First-principles data

When KHS (potassium bisulfide) (P2$_1$/m) is calculated with r2SCAN, the lattice parameter a is 4.353 angstrom, the unit-cell parameter b is 4.930 angstrom, the c lattice constant is 6.588 angstrom, the crystal density is 1.726 g/cm^3, the mean nearest-neighbour distance is 1.874 angstrom and the interaxial angle β in the conventional cell is 100.8 deg. Experiment gives it a = 4.306, b = 4.91, c = 6.538 Å (4 K, neutron powder diffraction, on the paper's own axes). Experiment gives KHS (B22, R-3m) a density of 1.71 g/cm³.
When HgSe (mercuric selenide) (P3$_2$21) is calculated with HSE06 (remark: doubtful: two programs disagree under PBEsol), the mean nearest-neighbour distance is 2.486 angstrom, the shortest Se–neighbor distance in the first coordination shell is 2.486 angstrom and the longest Se–neighbour distance in the first coordination sphere is 2.486 angstrom.
We ran r2SCAN+D3(BJ)-ATM on Ag$_2$O$_6$SiTe (R3) and found that its computed bandgap is 1.25 eV.
When B$_2$Co$_3$Lu (P6/mmm) is calculated with PBEsol, the ρ(300 K) is 13.9 μΩ·cm.
When ordered KLiCdSe$_{1.5}$S$_{0.5}$ (C2) is calculated with r2SCAN+D3(BJ), the computed bandgap is 2.12 eV.
We ran PBEsol on ordered ScNbSn$_{0.75}$Ge$_{0.25}$ (I4mm) and found that its electronic DOS in a window of about ±0.4 eV centered on the Fermi energy is 0.794 states/eV per atom.
We ran HSE12s+SOC on ordered Sr$_{0.5}$Ca$_{0.5}$CuSi (P4mm) (in the SrCaIr$_2$Si$_2$ lattice) and found that its computed bandgap is 0.00 eV.
When Co$_4$NiTa (F-43m) is calculated with TM, the electronic DOS in a window of about ±0.2 eV centered on the Fermi energy is 1.508 states/eV per atom, the spin polarisation near the Fermi level is -63.95 % and the highest spin magnetic moment among all atomic sites is 1.264 Bohr magnetons.
When NaZr2PTe2 (R-3m) (on the lattice of NaZr2AsTe2) is calculated with TPSS, the computed bandgap is 0.00 eV.
When Al$_2$B$_2$InN$_5$ (Imm2) is calculated with PET-OMat-S (machine-learned potential), the ΔE$_f$ is -0.74 eV per atom.
When ordered In$_{0.5}$Al$_{0.5}$N (R3m) is calculated with B3PW91, the computed minimum direct band gap is 2.293 eV. In the lab, In0.5Al0.5N (alloy, wurtzite, P63mc) shows an optical gap of 2.56 eV (film, sputtered on sapphire, degenerate n-type 10^20-10^21 cm-3, Burstein-Moss shifted).
When Co$_4$MgY (F-43m) is calculated with r2SCAN, the electronic DOS in a window of about ±0.2 eV centered on the Fermi energy is 1.049 states/eV per atom, the spin polarisation near the Fermi level is -62.62 % and the highest spin magnetic moment among all atomic sites is 1.700 Bohr magnetons. Experiment gives it an ordered moment of 1 μB (for Co, spontaneous magnetization per Co atom).